Computed values

[PET-OMat-S (machine-learned potential)] SnZrPb2O6 in P4mm, -1.5% biaxial strain in the (100) plane: volume = 14 Å³/atom
[PET-OMAD-S (machine-learned potential)] lanarkite (Pb2SO5), -1% biaxial strain in the (001) plane: volume = 15 Å³/atom [experimental value: unstrained Pb2SO5 (C2/m): volume = 15.39 Å³/atom (diffraction)]
[vdW-DF2] ordered ZnS0.875Se0.125 in P3m1: volume = 22 Å³/atom
[rigid-ion Morse (force field)] MgZnO2 in Pmmn, +2% biaxial strain in the (010) plane: volume = 10 Å³/atom